Calculated properties

formula, space group, system, theory, remark, result, expt.
cubic HfSb, P213, -, DFT (LDA), -, density of states within about 0.4 eV of the Fermi level 0.395 states/eV per atom, -
tetragonal FeCoPd2As2, P-4m2, -, DFT-PBEsol, -, density of states within about 0.4 eV of the Fermi level 0.928 states/eV per atom; spin polarisation near the Fermi level -8.75 %; shear modulus (Hill average) 44.31 GPa; Young's modulus (Hill average) 123.2 GPa; elastic constant C11 241.2 GPa; elastic constant C12 142.2 GPa, -
hexagonal MgMn6Sn6, P6/mmm, -, DFT-HSE06, -, density of states within about 0.4 eV of the Fermi level 0.438 states/eV per atom; spin polarisation near the Fermi level -50.23 %; largest spin moment on one atom 3.704 μB, "ordered moment = 2.32 μB (powder, for Mn, 2 K, neutron diffraction)"
inverse Heusler Mn2CoGe, F-43m, "point defect Sb_Ge, 1 out of 8", DFT-r2SCAN, "doubtful: the run may have ended in a false, metastable or unconverged electronic or spin state", density of states within about 0.4 eV of the Fermi level 0.624 states/eV per atom; spin polarisation near the Fermi level -19.59 %; net spin moment of the cell 38.23 μB; largest spin moment on one atom 3.702 μB, -
orthorhombic Ni5ZnAl2, Cmmm, "point defect V_Zn^{×}, periodic cell with 32 atoms", DFT-PBEsol, -, density of states within about 0.4 eV of the Fermi level 0.642 states/eV per atom, -
trigonal Ba3ZrCr2O9, P-3m1, "point defect Li_i^{×}, periodic cell with 30 atoms", DFT-PBEsol, -, density of states within about 0.4 eV of the Fermi level 0.322 states/eV per atom; spin polarisation near the Fermi level 98.91 %; net spin moment of the cell 9 μB; largest spin moment on one atom 1.916 μB, -
orthorhombic Cu14ZnSn, Amm2, -, DFT-r2SCAN, -, density of states within about 0.4 eV of the Fermi level 0.293 states/eV per atom, -
cubic MnRuNiAl, F-43m, -, rVV10, -, density of states within about 0.4 eV of the Fermi level 0.704 states/eV per atom; spin polarisation near the Fermi level 59.74 %; largest spin moment on one atom 3.118 μB, -
orthorhombic ZrIBr2, Cmcm, -, rVV10, "doubtful: the cells may differ in a second way, such as a distortion that only some of them made, so their differences needn't come from the stated change", density of states within about 0.4 eV of the Fermi level 0.648 states/eV per atom, -
trigonal V2W6CN7, P3m1, -, r2SCAN+SOC, -, density of states within about 0.4 eV of the Fermi level 0.434 states/eV per atom, -
orthorhombic FeCo4Pt5, Pmmm, "point defect H_i^{×}, periodic cell with 40 atoms", SOGGA, -, density of states within about 0.4 eV of the Fermi level 1.096 states/eV per atom; spin polarisation near the Fermi level -57.61 %; net spin moment of the cell 49.4 μB; largest spin moment on one atom 2.989 μB, -
monoclinic SrNiGe2, P2/m, "point defect Ni_i^{×}, periodic cell with 32 atoms", r2SCAN+rVV10, -, density of states within about 0.4 eV of the Fermi level 0.412 states/eV per atom, -
tetragonal Ti6Fe2Co3Ir, I4mm, -, r2SCAN+rVV10, doubtful, density of states within about 0.4 eV of the Fermi level 0.556 states/eV per atom; spin polarisation near the Fermi level 51.14 %; largest spin moment on one atom 1.567 μB, -
rhombohedral Ba6Ga5N, R-3c, "point defect Sn_Ga (4-fold site), 1 out of 10", DFT-HSE06, "doubtful: the average over energy may be far from the value at the Fermi level itself, and can even change the other way", density of states within about 0.4 eV of the Fermi level 0.404 states/eV per atom, -
TaMoS2Te2, -, "point defect Nb_Ta in a sheet, 1 out of 6", rev-vdW-DF2, -, density of states within about 0.4 eV of the Fermi level 0.627 states/eV per atom, -
monoclinic HfTi2Ni2Si3, Pm, "point defect V_Ni^{×} (3-fold site), periodic cell with 32 atoms", DFT-r2SCAN, -, density of states within about 0.4 eV of the Fermi level 0.751 states/eV per atom, -